DFT results

Within r2SCAN+D3(BJ), orthorhombic V3TeSe in Cmcm, #63 is found to have a density of 6.683 g cm⁻³, a mean nearest-neighbour (NN) spacing of 2.574 Å, a lattice constant a of 4.519 Å, a lattice parameter b of 17.41 Å, a c of 4.541 Å and a mean Te–neighbor distance (5 nearest neighbors) of 2.761 Å.
Within r2SCAN meta-GGA, Cd5STe3Se in Cm is found to have a density of 6.821 g cm⁻³, a mean nearest-neighbour (NN) spacing of 2.825 Å, a lattice constant a of 13.93 Å, a lattice parameter b of 4.136 Å, a c of 10.25 Å and a ∠(a, c) of the conventional cell of 119.5 °.
Within HSE06 hybrid DFT, monoclinic CoAgCs2I2Cl4 in C2/m, #12 is found to have a density of 3.933 g cm⁻³, a mean nearest-neighbour (NN) spacing of 2.651 Å, a lattice constant a of 12.68 Å, a lattice parameter b of 7.827 Å, a c of 7.104 Å and a ∠(a, c) of the conventional cell of 97.25 °.
Y5ScGa2O2 in Amm2 was studied in r2SCAN meta-GGA, where its density equals 5.372 g cm⁻³, its mean nearest-neighbour (NN) spacing equals 2.493 Å, its lattice constant a equals 9.198 Å, its lattice parameter b equals 3.615 Å, its c equals 12.29 Å and its mean Y–neighbor distance (2 nearest neighbors) equals 2.444 Å.
Within r2SCAN meta-GGA, Ca4Pd2CuAgP4 in Imm2 is found to have a density of 4.662 g cm⁻³, a mean nearest-neighbour (NN) spacing of 2.586 Å, a lattice constant a of 4.094 Å, a lattice parameter b of 16.35 Å, a c of 7.112 Å and a mean Cu–neighbor distance (3 nearest neighbors) of 2.288 Å.
orthorhombic Nb4BC in Fdd2, #43 was studied in r2SCAN meta-GGA, where its density equals 7.558 g cm⁻³, its mean nearest-neighbour (NN) spacing equals 2.184 Å, its lattice constant a equals 10.01 Å, its lattice parameter b equals 11.05 Å, its c equals 6.268 Å and its mean C–neighbor distance (6 nearest neighbors) equals 2.203 Å.
Within r2SCAN meta-GGA, tetragonal Ni6Fe6Co3Mn in I4mm, #107 is found to have a density of 8.426 g cm⁻³, a mean nearest-neighbour (NN) spacing of 2.470 Å, a lattice constant a of 4.979 Å, a c of 14.61 Å, a mean Mn–neighbor distance (12 nearest neighbors) of 2.553 Å and a mean Co–neighbor distance (12 nearest neighbors) of 2.511 Å.
monoclinic Ag2RbCsS6 in C2, #5 was studied in HSE06 hybrid DFT, where its density equals 3.419 g cm⁻³, its mean nearest-neighbour (NN) spacing equals 2.409 Å, its lattice constant a equals 6.277 Å, its lattice parameter b equals 13.39 Å, its c equals 7.655 Å and its ∠(a, c) of the conventional cell equals 109.0 °.
monoclinic Fe4Nb2Zr2As3P in Pm, #6 was studied in r2SCAN meta-GGA, where its density equals 8.313 g cm⁻³, its mean nearest-neighbour (NN) spacing equals 2.431 Å, its lattice constant a equals 6.350 Å, its lattice parameter b equals 3.767 Å, its c equals 7.077 Å and its ∠(a, c) of the conventional cell equals 90.17 °.
tetragonal Sn2CdZnPb4Te8 in I4/mmm, #139 was studied in r2SCAN meta-GGA, where its density equals 7.230 g cm⁻³, its mean nearest-neighbour (NN) spacing equals 3.045 Å, its lattice constant a equals 6.399 Å, its c equals 25.40 Å, its mean Cd–neighbor distance (6 nearest neighbors) equals 3.187 Å and its mean Zn–neighbor distance (6 nearest neighbors) equals 3.046 Å.
tetragonal Zn4SiGeSe8 in I-4, #82 was studied in HSE06 hybrid DFT, where its density equals 4.951 g cm⁻³, its mean nearest-neighbour (NN) spacing equals 2.363 Å, its lattice constant a equals 8.825 Å, its c equals 8.560 Å, its mean Si–neighbor distance (4 nearest neighbors) equals 2.289 Å and its mean Ge–neighbor distance (4 nearest neighbors) equals 2.365 Å.
Within r2SCAN meta-GGA, orthorhombic Pt2RuZr6Si6 in Immm, #71 is found to have a density of 7.926 g cm⁻³, a mean nearest-neighbour (NN) spacing of 2.555 Å, a lattice constant a of 5.346 Å, a lattice parameter b of 8.278 Å, a c of 11.43 Å and a mean Ru–neighbor distance (4 nearest neighbors) of 2.396 Å.
Be6Hg2Mg3ZnTe12 in Cm was studied in HSE06 hybrid DFT, where its density equals 5.324 g cm⁻³, its mean nearest-neighbour (NN) spacing equals 2.542 Å, its lattice constant a equals 43.36 Å, its lattice parameter b equals 4.234 Å, its c equals 7.324 Å and its ∠(a, c) of the conventional cell equals 99.69 °.
Within r2SCAN meta-GGA, tetragonal Al4Cd3PtSr2 in P-4m2, #115 is found to have a density of 5.913 g cm⁻³, a mean nearest-neighbour (NN) spacing of 2.827 Å and a mean Al–neighbor distance (4 nearest neighbors) of 2.681 Å.
Within r2SCAN meta-GGA, Rb2SnI6 in P21/c is found to have a density of 4.364 g cm⁻³, a mean nearest-neighbour (NN) spacing of 3.078 Å, a lattice constant a of 8.154 Å, a lattice parameter b of 8.282 Å, a c of 14.31 Å and a ∠(a, c) of the conventional cell of 124.1 °. As measured, it has a = 7.943, b = 7.976 Å (100 K, synchrotron powder XRD, on the paper's own axes).
rhombohedral BiI3 was studied in r2SCAN+D3(BJ), where its density equals 5.618 g cm⁻³, its mean nearest-neighbour (NN) spacing equals 3.083 Å, its lattice constant a equals 7.583 Å, its c equals 21.00 Å and its mean I–neighbor distance (2 nearest neighbors) equals 3.092 Å. In the lab, it shows a density of 5.64 g/cm³ (printed as specific gravity) and a = 7.519, c = 20.721 Å (single crystal, 298 K).